Calculated properties

With PBE, we obtain for ordered InP₀.₄As₀.₆ (#8) a unit-cell parameter a of 7.464 Å, a lattice constant b of 21.57 Å and a c-axis lattice parameter of 4.302 Å.
Calculations on the (311) surface of CaCl₂ (calcium chloride) (#225) (10.0 Å film) with LDA yield a conduction band minimum below the vacuum level of 3.3 eV.
With mBJ, we obtain for ScGaP₂O₈ (#81) (remark: doubtful) a CBM effective mass of 7.47 m0.
With MACE-MPA-0 (machine-learned potential), we obtain for MgTiO₃ (magnesium metatitanate) (#12) an arithmetic mean of the Voigt and Reuss shear moduli of 55.64 GPa, a Young's modulus E in the Hill approximation of 142.2 GPa, a Voigt-Reuss-Hill Poisson ratio ν_VRH of 0.278, an aggregate compressional wave velocity VP of 7.365 km s⁻¹, a transverse wave speed cT in a polycrystalline solid of 4.085 km s⁻¹ and an elastic-constant Debye temperature TD of 592.2 K. As measured, MgTiO3 (R-3) has a Debye temperature of 687 K (from elastic constants, from the density and sound velocities measured by Liebermann). As measured, MgTiO3 (ilmenite structure, R-3) has a longitudinal speed of sound of 8.38 km/s (polycrystal) and a transverse speed of sound of 4.49 km/s (polycrystal).
Calculations on PtCuTeS (#119) with LAK (remark: doubtful: it includes the strain energy of another functional's geometry) yield a heat of formation of 0.0 eV per atom.
Calculations on a LiAg₃(0001) slab (#194) (11.7 Å film) with PBEsol yield a ⟨dNN⟩ of 2.791 Å, a film thickness measured between the outermost atomic centers of 9.516 Å and a shortest interatomic distance d_min of 2.777 Å.
Calculations on a neutral La vacancy in KZnLaH6 (P3m1) (54-atom cell) with PBEsol yield a calculated largest gap near EF of 1.389 eV and a calculated energy of the lowest unoccupied state relative to the highest occupied state of 0.000 eV.
With PBEsol, we obtain for Ta substituting for Mo (next to 8 Mo) in Mo3Re (P4/mmm) (4.17% Ta) an electronic DOS in a window of about ±0.4 eV centered on the Fermi energy of 0.804 states/eV per atom.
With PET-OMat-S (machine-learned potential), we obtain for the (110) surface of Fe5Co4Ni (P4/mmm) (5.9 Å film) a surface energy of 2.2 J m-2.
With PBE+D3(BJ), we obtain for the (100) surface of orthorhombic ZnSiN2 (Pna21) (7.9 Å film) (remark: doubtful: it includes the strain energy of another functional's geometry) a surface energy of 2.4 J m-2.
Calculations on neutral V(F) in α-quartz beryllium fluoride (#152) (27-atom cell, Be-rich) with PBE yield an energy of formation of 2.2 eV.
With PBEsol, we obtain for a B2 cesium chloride(110) slab (17.2 Å film) a calculated electronic band gap of 4.5 eV. Measurements on bulk CsCl (CsCl type, Pm-3m) find a band gap of 8.3 eV (mostly low-temperature values).
Calculations on NbAl (Cmmm) with PET-OMat-S (machine-learned potential) yield a V/N of 17 Å³/atom.
With r²SCAN, we obtain for the (110) surface of SiO2 (I-4) (12.5 Å film) a calculated electronic band gap of 4.3 eV. As measured, bulk SiO2 (phase not stated) has a band gap of 9.0 eV (300 K).
With r2SCAN+D3(BJ), we obtain for N(O) (next to 2 Ti) in Ba₂TiNbO₆ (#65) (1 in 18) an electronic DOS in a window of about ±0.4 eV centered on the Fermi energy of 0.191 states/eV per atom.
Calculations on ordered Sn₀.₅Ge₀.₅SSe (#6) with PBE+D3(BJ) (remark: doubtful: the gap is so narrow that the bands may be inverted) yield a mh* (harmonic average over directions) of 0.584 m0.
With PBEsol, we obtain for Hf(Sc) in LiSc₂Ga₂ (#127) (1 in 12) an electronic DOS in a window of about ±0.4 eV centered on the Fermi energy of 0.729 states/eV per atom.
With PBE, we obtain for Ta₅NbN₃ (#8) a unit-cell parameter a of 5.309 Å, a lattice constant b of 9.217 Å and a c-axis lattice parameter of 4.964 Å.
Calculations on neutral Hᵢ in ZrWAl₆ (#12) (under +1% of biaxial strain in the (001) plane ({101} on the underlying tetragonal axes), 24-atom cell) with revTPSS yield an electronic DOS in a window of about ±0.4 eV centered on the Fermi energy of 0.317 states/eV per atom.
With HSE06@PBE, we obtain for a Ga₂S₂Se(010) slab (#9) (13.1 Å film) a valence band maximum below the vacuum level of 6.7 eV.
With PET-OMat-S (machine-learned potential), we obtain for YScAlN₃ (#47) (remark: doubtful: the cell and its end members may not have kept one structure) a ΔH_mix relative to YSc₂N₃ (Pmmm) and YAl₂N₃ (Pmmm) of 14.09 meV per atom.
Calculations on a Cd₂ZnTe₃(112̄0) slab (#156) (6.7 Å film) with HSE06 yield a calculated electronic band gap of 2.3 eV.
Calculations on a two-dimensional crystal of PbSnSe₂Te (#160) (1 layer) with LDA (remark: doubtful) yield a workfunction of 5.0 eV.
Calculations on the (101̄0) surface of AlN (aluminum nitride) (13.5 Å film) with HSE06@PBE yield a conduction band minimum below the vacuum level of 2.6 eV. Experiment gives AlN (wurtzite, P63mc) an electron affinity of 1.9 eV (298 K).